Simulation summary

[r2SCAN+rVV10] monoclinic Zn2Sn2As3P (40-1) [C2] (remark: may be polar): surface energy per unit area = 0.9 J m⁻²
[optB86b-vdW] tetragonal magnesium telluride [P4/nmm]: average volume per atom = 31 Å³ per atom; vs measured: MgTe (P63mc): volume 33.00 Å³/atom (diffraction)
[r²SCAN] monoclinic cesium scandium hafnium oxide CsScHf3O8 (100) [Cm]: surface energy per unit area = 0.8 J m⁻²
[HSE06] tetragonal Tl2ZnSiSe4 [I-42m]: calculated bandgap = 1.1 eV
[r2SCAN0] Rb3ReO5 [P21/c]: formation energy with respect to competing phases = 47 meV per atom
[HSE06] Li3Sc3Mo4S14 [P1]: calculated lowest direct bandgap = 1.30 eV, bandgap calculated with spin–orbit coupling (SOC) = 0.48 eV
[r²SCAN] BaIr2Be2 [Fddd]: bulk modulus = 106 GPa
[r2SCAN+U] tetragonal lanthanum nickel oxide La2NiO4 [P42/ncm]: lowest optical phonon frequency at Γ = 72 cm⁻¹
[r²SCAN] NaCaLa2Rh4O12 [Pm]: density = 6.66 g/cm3, formation energy with respect to competing phases = 36 meV per atom, E_coh = 5.29 eV per atom, DOS(EF) = 0.27 per eV per atom
[r2SCAN+rVV10] orthorhombic CsSrAsSe4 [Pnma]: bulk modulus = 19 GPa
[r²SCAN] tetragonal lithium magnesium gallium telluride LiMg2GaTe4 [I-42m]: average volume per atom = 32 Å³ per atom
[r²SCAN] tetragonal hafnium rhodium platinum boride Hf2Rh5PtB [P4/mmm]: net spin moment = 0.0 μ_B/atom